Calculated properties

PBEsol predicts that Co9Cu2Pd in Immm, no. 71 has an enthalpy of mixing ΔH_mix from the I4/mmm end members Co3Pd and Co3Cu of 2.396 meV atom⁻¹, a VRH Poisson's ratio of 0.307, a longitudinal sound velocity v_l (polycrystalline) of 6.026 km/s, a transverse sound velocity v_t of the polycrystalline aggregate of 3.179 km/s and a Debye temperature derived from elastic moduli of 476.3 K.
HSE06 gives K2AlGaTe4 in I-42m, no. 121 a compression modulus of 19 GPa.
rVV10 gives HfPt4Se9Te in P3m1, no. 156 (+2.4% biaxial strain in the (0001) plane) a lowest ω_opt(Γ) (< 0 if imaginary) of 17.71 cm-1.
HSE06 gives Rh2CuV in Fm-3m, no. 225 a formation energy from the elements of -0.41 eV atom⁻¹.
r2SCAN gives Mg2SiSe4 in I-42m, no. 121 a lowest ω_opt(Γ) (< 0 if imaginary) of 64.12 cm-1, a relative permittivity ε_r (electronic contribution, averaged over directions) of 4.560, a mean long-wavelength refractive index of 2.135 and a signed birefringence (n_ε − n_ω) of 0.013.
r2SCAN predicts that fluorite-type PtSn2 in Fm-3m, no. 225 (+1.2% biaxial strain in the (110) plane) has a lowest ω_opt(Γ) (< 0 if imaginary) of 118.0 cm-1.
MS2 gives VZnGa2 in P4/mmm, no. 123 a V/N of 14.2 Å^3/atom.
HSE06 gives Sr2CuInO3S in P4/nmm, no. 129 a formation energy from the elements of -1.91 eV atom⁻¹.
GW (G0W0 from r2SCAN) gives CdZn2Te3 in Cc, no. 9 a computed band-gap energy of 2.14 eV.
r2SCAN predicts that TiPdGe in P-62m, no. 189 (+2.4% biaxial strain in the (0001) plane) (remark: without LO-TO splitting) has a highest optical phonon frequency at Γ of 250 cm-1.
Experimentally, Ce3AlN (Pm-3m) has a = 5.011 Å (X-ray powder diffraction). PBEsol gives Ce3AlN in Pm-3m, no. 221 an a of 4.789 Å, a mass density of 6.976 g/cm^3 and a mean NN distance of 2.593 Å.
PBEsol gives HgCdZn2Te4 in P-4m2 a compression modulus of 46 GPa.